Calculated properties

crystal & symmetry & system & functional & remark & result & experiment \\
\hline
C$_4$H$_{12}$Sb$_{10}$S$_8$ & P$\bar{1}$, triclinic & at 2 GPa & rVV10 & - & volume 18.7 Å³ per atom & - \\
P$_8$O$_9$ & R$\bar{3}$m, rhombohedral & - & r2SCAN+D3(BJ) & - & calculated band gap 0.00 eV & - \\
LiNb13O33 & C2/m & +0.75% shear strain between [100] and [010] & r2SCAN+D3(BJ) & doubtful: the cells may differ in a second way, such as a distortion that only some of them made, so their differences needn't come from the stated change & mean electron effective mass 0.88 electron masses & - \\
Fe3CoPd2Ni6 & P4mm & +1% biaxial strain in the (110) plane & DFT-PBEsol & - & net magnetic moment 1.23 μB per atom & - \\
Sb$_4$SeS$_2$ & R$\bar{3}$m, rhombohedral & - & mBEEF & doubtful: it includes the strain energy of another functional's geometry & formation energy -0.07 eV per atom & - \\
PbZn$_2$SnS$_4$ & Pmmm, orthorhombic & - & DFT-r2SCAN & - & density of states within about 0.2 eV of the Fermi level 0.184 states/eV per atom & - \\
DyCu2Si2 & I4/mmm & +2% uniaxial strain along [001] & DFT-PBEsol & - & lattice constant a 3.897 Å; lattice constant c 10.13 Å; density 7.462 g/cm³; mean distance to the nearest neighbour 2.493 Å; shortest distance from Cu to its first shell of neighbours 2.372 Å; longest distance from Cu to its first shell of neighbours 2.372 Å & unstrained DyCu2Si2 (ThCr2Si2 type, I4/mmm): a = 3.965, c = 9.962 Å (powder, 300 K, X-ray diffraction) \\
MgPtNiIn & F-43m & +2% uniaxial strain along [111], other dimensions held & PET-OMAD-S (machine-learned potential) & - & energy relative to the unstrained cell 4.078 meV/atom; uniaxial stress, positive in tension 4.086 GPa & - \\
åkermanite (Ca$_2$MgSi$_2$O$_7$) & - & - & DD-r2SCANH & - & calculated band gap 8.13 eV & optical gap 7.0 eV (roughly, between 10 K and room temperature, from the excitation spectra of Eu²⁺) \\
RbBaRhF$_6$ & F$\bar{4}$3m, cubic & - & PET-MAD-S 1.6 (machine-learned potential) & - & shear modulus (Hill average) 22.12 GPa; Young's modulus (Hill average) 56.89 GPa; elastic constant C11 78.25 GPa; elastic constant C12 27.30 GPa; elastic constant C44 20.13 GPa; Poisson's ratio (Hill average) 0.286 & - \\
Ta$_2$W$_3$Mo$_2$ & R$\bar{3}$m, rhombohedral & +1% biaxial strain in the (0001) plane & DFT-HSE06 & - & density of states within about 0.2 eV of the Fermi level 0.333 states/eV per atom; energy relative to the unstrained cell 3.963 meV/atom; mean in-plane stress, positive in tension 3.838 GPa & - \\
LiZnCdGaSe$_4$ & I$\bar{4}$, tetragonal & - & DFT-r2SCAN & - & calculated smallest direct gap 2.045 eV & - \\